Crystal & Symmetry & System & Theory & Remark & Result & experiment \\
\hline
MoN (molybdenum mononitride) & P3m1 & point defect Sc$_\text{Mo}$, 1/18 substitution & hybrid DFT (HSE06) & - & average DOS within approximately ±0.4 eV of the Fermi level 0.421 states/eV per atom & - \\
NiCo$_2$Mo & I$\bar{4}$m2 & - & hybrid DFT (HSE06) & - & average DOS within approximately ±0.2 eV of the Fermi level 0.437 states/eV per atom; spin polarisation near the Fermi level 30.93 %; maximum site-projected spin moment 2.015 Bohr magnetons & - \\
Ir$_2$Y$_5$LaO$_{14}$ & C2/m & - & HISS & doubtful: it includes the strain energy of another functional's geometry & La$_3$IrO$_7$–Y$_3$IrO$_7$ mixing energy (Cmcm endmembers as reference) -16.18 meV/atom & - \\
Al$_4$RhIr$_2$Ca & R$\bar{3}$m & - & DFT (r2SCAN) & - & average DOS within approximately ±0.2 eV of the Fermi level 0.170 states/eV per atom & - \\
ordered In$_{0.875}$Ga$_{0.125}$Se$_{0.5}$S$_{0.5}$ & P1 & - & r2SCAN+D3(BJ) & - & a-axis length 3.902 Å; unit cell dimension b 6.774 Å; c 17.13 Å & - \\
Ti3Rh2Pt2 & C2/m & (001) surface, 6.3 Å film & hybrid DFT (HSE06) & - & average DOS within approximately ±0.2 eV of the Fermi level 0.463 states/eV per atom & - \\
GaAgBaGe$_2$ & I$\bar{4}$m2 & point defect Zn$_\text{Ga}$, 1/5 substitution & DFT (r2SCAN) & - & average DOS within approximately ±0.4 eV of the Fermi level 0.250 states/eV per atom & - \\
low cristobalite (silica) & - & (001) slab, 7.0 Å thin film & r2SCAN+rVV10 & - & conduction band minimum below the vacuum level 4.19 eV & SiO2 (amorphous): electron affinity 0.9 eV (300 K, approximate) \\
Sc$_2$Fe$_2$CSn$_2$ & C2/m & (010) slab, 5.1 Å thin film & r2SCAN+rVV10 & - & average DOS within approximately ±0.2 eV of the Fermi level 0.476 states/eV per atom; spin polarisation near the Fermi level -14.63 %; maximum site-projected spin moment 2.419 Bohr magnetons & - \\
Pt$_2$IrS$_6$ & C2/m & - & MS1 & - & average DOS within approximately ±0.2 eV of the Fermi level 0.428 states/eV per atom & - \\
Nb$_2$Ta$_4$W & Cm & - & PET-MAD-S 1.6 (machine-learned potential) & - & v$_t$ (polycrystal) 1.571 km s⁻¹; Debye temperature (elastic) 202.2 K & - \\
Al$_3$Zr$_2$ & Fdd2 & (100) slab, 9.6 Å thin film & hybrid DFT (HSE06) & - & average DOS within approximately ±0.2 eV of the Fermi level 0.509 states/eV per atom & - \\
AuZn5 & P21/m & (010) surface, 12.0 Å film & MACE-MPA-0 (machine-learned potential) & doubtful & E$_{surf}$ 0.74 J/m2 & - \\
ordered Ba$_{0.75}$Ca$_{0.25}$Se & P4/mmm & neutral point defect Vac$_\text{Ba}$ (site 1 of 2), 32-atom cell, chemical potentials of the pure elements & DFT (PBEsol) & - & E$_{form}$ 6.50 eV & - \\
CuNiCoTi & - & (110) thin film, ca. 8 Å thick, outermost copper exchanged for silver & DFT (r2SCAN) & doubtful: the cells may be in different spin or electronic states, so their differences needn't come from the stated change & work function Φ 4.62 eV & - \\
TiW2CrN2 & P4mm & (110) surface, 4.2 Å film & GAM & doubtful: it includes the strain energy of another functional's geometry & E$_{surf}$ 2.18 J/m2 & - \\
Au$_2$Nb$_3$ & I4/mmm & - & SCAN & - & average DOS within approximately ±0.4 eV of the Fermi level 0.623 states/eV per atom & - \\
wolframite-type nickel molybdate & P2/c & point defect F$_\text{O}$ (next to 1 Mo and 2 Ni), 1/16 substitution & DFT (r2SCAN) & not the ground state & calculated largest eigenvalue gap in the neighborhood of the Fermi level 1.089 eV; calculated electronic gap between occupied and empty levels 0.000 eV & undoped NiMoO4 (P2/c): band gap 1.7 eV (polycrystal, 295 K, optical reflectance edge) \\
BiAuBaSe$_3$ & P2$_1$/m & - & DFT (PBEsol) & doubtful: the cell's symmetry or starting geometry may have kept it from a lower structure & calculated direct band gap 0.662 eV & - \\
WSnS4 & Cm & sheet, 1 layer & rMS-RPBEl & - & average DOS within approximately ±0.2 eV of the Fermi level 0.307 states/eV per atom & - \\
FeVO$_4$ (iron vanadate) & Pnc2 & point defect Pb$_\text{Fe}$, 1/4 substitution & DFT (r2SCAN) & not the ground state & net spin magnetic moment per cell 14.02 Bohr magnetons; maximum site-projected spin moment 3.983 Bohr magnetons & - \\
GaAgPt$_2$ & P4/mmm & neutral point defect Ag$_\text{Ga}$, 32-site supercell & SG4 & - & average DOS within approximately ±0.4 eV of the Fermi level 0.276 states/eV per atom & - \\
Zn$_2$SnO$_4$ (zinc orthostannate) & Cmmm & (110) slab, 4.8 Å thin film & hybrid DFT (HSE06) & - & conduction band minimum below the vacuum level 3.75 eV & Zn2SnO4 (Fd-3m): electron affinity 4.33 eV \\
ordered TiPtGe$_{0.5}$Si$_{0.5}$ & R3m & point defect Hf$_\text{Ti}$ (site 1 of 4), 25% Hf-doped & hybrid DFT (HSE06) & - & calculated largest eigenvalue gap in the neighborhood of the Fermi level 1.675 eV; calculated electronic gap between occupied and empty levels 1.675 eV & - \\